Simulation summary

[DFT-r2SCAN] P₃Pd₃Zr₂ (Pnma, no. 62): bulk modulus K = 154 GPa
[DFT-r2SCAN] Pd₂Si₃Y₃ (Cmcm, no. 63): bulk modulus K = 103 GPa
[r²SCAN+rVV10] Li₂Pt₂Sn (P-3m1, no. 164): bulk modulus K = 78 GPa
[r²SCAN+U] magnesium ferrite (Fd-3m, no. 227): bulk modulus K = 174 GPa [measured: bulk modulus 170.5 GPa (spinel, 300 K, powder XRD equation of state)]
[r²SCAN+rVV10] BiCdPt (F-43m, no. 216): bulk modulus K = 102 GPa
[DFT-r2SCAN] Ac₂Ca₃Ge₄ (P2₁/c, no. 14): bulk modulus K = 52 GPa
[DFT-r2SCAN] MnRu (Pm-3m, no. 221): bulk modulus K = 207 GPa
[DFT-r2SCAN] Ba4SnSb (I41/amd): bulk modulus K = 23 GPa
[r²SCAN+rVV10] Mo₃Nb (Fm-3m, no. 225): bulk modulus K = 254 GPa
[DFT-r2SCAN] AlSnV₆ (P4/mmm, no. 123): bulk modulus K = 132 GPa
[DFT-r2SCAN] CoO₆Pt₃ (Cmmm, no. 65): bulk modulus K = 222 GPa
[r²SCAN+U] Co2FeO4 (Imma): bulk modulus K = 186 GPa